{"formula": "tetragonal Sr3Fe2O5Br2", "sg": "I4/mmm", "case": "+1.5% (001) biaxial strain, out-of-plane dimension fixed", "xc": "optB88-vdW", "remark": "not the ground state", "net magnetic moment μ [μB per atom]": 0.66}
{"formula": "Sc3GaN4", "sg": "I4/mmm", "xc": "PBE", "elastic constant C33 [GPa]": 334.9, "elastic constant C44 [GPa]": 156.5, "Voigt-Reuss-Hill Poisson ratio ν_VRH": 0.218, "isotropic aggregate VP [km s⁻¹]": 8.789, "transverse elastic wave velocity in the polycrystal [km s⁻¹]": 5.275, "ΘD (elastic) [K]": 777.9}
{"formula": "monoclinic LaCuSTe", "sg": "P21/c", "case": "+1.5% biaxial strain parallel to (010)", "xc": "HSEsol", "computed direct gap Eg,dir [eV]": 1.018}
{"formula": "tetragonal TiNbO4", "sg": "P-4m2", "case": "external pressure of 3 GPa", "xc": "PBEsol", "cell length a [Å]": 3.437, "unit-cell parameter c [Å]": 5.023, "crystal density [g/cm3]": 5.731, "average nearest-neighbour interatomic distance [Å]": 1.960, "shortest bond length from O to its first coordination sphere [Å]": 1.960, "longest O–neighbour distance in the first coordination sphere [Å]": 1.960}
{"formula": "hexagonal V2STe2", "sg": "P-6m2", "case": "AFM, alternating (11-20) planes", "xc": "optB86b-vdW", "remark": "doubtful: it includes the strain energy of another functional's geometry", "ΔE with respect to the FM-initialized state [meV per V atom]": 19.48}
{"formula": "rhombohedral AgTaO3", "sg": "R-3c", "case": "+1.5% [1-100] uniaxial strain", "xc": "SevenNet-0 (machine-learned potential)", "strain-induced change in total energy [meV atom⁻¹]": 1.366, "uniaxial stress σ (positive in tension) [GPa]": 2.338}
{"formula": "c-BN", "case": "+2.4% [110] uniaxial strain", "xc": "PBE", "cell volume per atom [Å^3/atom]": 6.1, "measured": "unstrained BN (F-43m): volume 5.91 Å³/atom (diffraction)"}
{"formula": "LiI", "sg": "P63mc", "case": "+1.2% biaxial strain in the (0001) plane", "xc": "HSE06@PBE", "computed direct gap Eg,dir [eV]": 5.159, "measured": "LiI (P63mc): optical gap 6.12 eV (film, exciton spectrum)"}
{"formula": "monoclinic TaNb3W4Mo4", "sg": "Cm", "case": "+1.5% [100] uniaxial strain", "xc": "PBE", "computed energy gap [eV]": 0.00}
{"formula": "alpha-Sn", "sg": "Fd-3m", "case": "-1% biaxial strain parallel to (001)", "xc": "PBE", "N(E) within ~0.2 eV of EF [states/eV per atom]": 0.083, "strain-induced change in total energy [meV atom⁻¹]": 1.330, "mean in-plane stress σ∥ (positive = tensile) [GPa]": -0.555}
{"formula": "orthorhombic WP2", "xc": "PBEsol", "remark": "doubtful: it includes the strain energy of another functional's geometry", "energy per atom referenced to the C2/m structure [meV atom⁻¹]": -5.10}
{"formula": "trigonal LaY2LuO6", "sg": "P3m1", "xc": "PBE", "computed direct gap Eg,dir [eV]": 4.139}